Simulation summary

Calculations on a (110)-oriented MgRuCoGe surface (F4̄3m) (10.4 Å thick layer) with PBEsol yield a calculated E_g of 0.00 eV.
With HSE06, we obtain for the (010) surface of MgY3Pd2CuAl2 (Amm2) (12.3 Å film) a calculated E_g of 0.00 eV.
Calculations on a (112̄0)-oriented MgZn₃Te₄ surface (P3m1) (6.5 Å thick layer) with LDA yield a calculated E_g of 2.38 eV. In the lab, bulk MgZn3Te4 (alloy, F-43m) shows a band gap of 2.4 eV (UV-vis-NIR transmittance).
Calculations on CsKOs2F12 (R-3m) with mBEEF yield a calculated E_g of 1.89 eV.
Calculations on CsInBr₃ (P1̄) with HSE06 yield a calculated E_g of 3.68 eV.
Calculations on Sr₃Hg₂SnGe (C2/c) with LDA (VWN) yield a calculated E_g of 0.00 eV.
Calculations on La₃GeS₂ (Immm) with rMS-RPBEl yield a calculated E_g of 0.00 eV.
Calculations on a (101)-oriented TiNiSi₂ surface (P4/nmm) (9.8 Å thick layer) with vdW-DF yield a calculated E_g of 0.00 eV.
With HSE06, we obtain for a (101)-oriented Ba₃Ti₂O₆ surface (I4/mmm) (3.9 Å thick layer) a calculated E_g of 0.00 eV.
Calculations on an atomically thin sheet of CrSCl (P3m1) (thickness of 2 layers) with GW (G0W0 from r²SCAN) yield a calculated E_g of 2.69 eV.
Calculations on SrCaMg (P1̄) with r2SCAN yield a calculated E_g of 0.00 eV.
With PBEsol, we obtain for MnCoFe₃Ni₃ (I4mm) a calculated E_g of 0.00 eV.
Calculations on the (100) surface of SrAu2Al2 (P4/nmm) (8.9 Å film) with r2SCAN yield a calculated E_g of 0.00 eV.
With HSE06, we obtain for RbKLu₂P₂O (I4mm) a calculated E_g of 0.93 eV.
Calculations on In₃Te₂S₂ (P1̄) with r2SCAN yield a calculated E_g of 0.00 eV.
With PBEsol, we obtain for the (10-10) surface of Ca5ZnPb3 (P63/mcm) (8.1 Å film) a calculated E_g of 0.00 eV.
With r2SCAN, we obtain for a (001)-oriented TiMoAl₄ surface (Imma) (12.1 Å thick layer) a calculated E_g of 0.00 eV.
With r2SCAN, we obtain for a (100)-oriented HfRuPdGa surface (I4̄m2) (8.4 Å thick layer) a calculated E_g of 0.00 eV.
With r2SCAN, we obtain for Pd₃AuSn₂Sb₆ (R3̄) a calculated E_g of 0.00 eV.
With r²SCAN+D3(BJ)-ATM, we obtain for ZrTaNbN (P4/nmm) a calculated E_g of 0.00 eV.
With HSE06, we obtain for Hf₃CuC (Cmcm) a calculated E_g of 0.00 eV.
With r2SCAN, we obtain for Ti₂RuRh (Fm3̄m) a calculated E_g of 0.00 eV.
With HSE06, we obtain for a (100)-oriented ZrTaC₂ surface (P4/nmm) (9.6 Å thick layer) a calculated E_g of 0.00 eV.
Calculations on the (10-10) surface of BaRh2In (R-3m) (6.7 Å film) with r²SCAN+SOC yield a calculated E_g of 0.00 eV.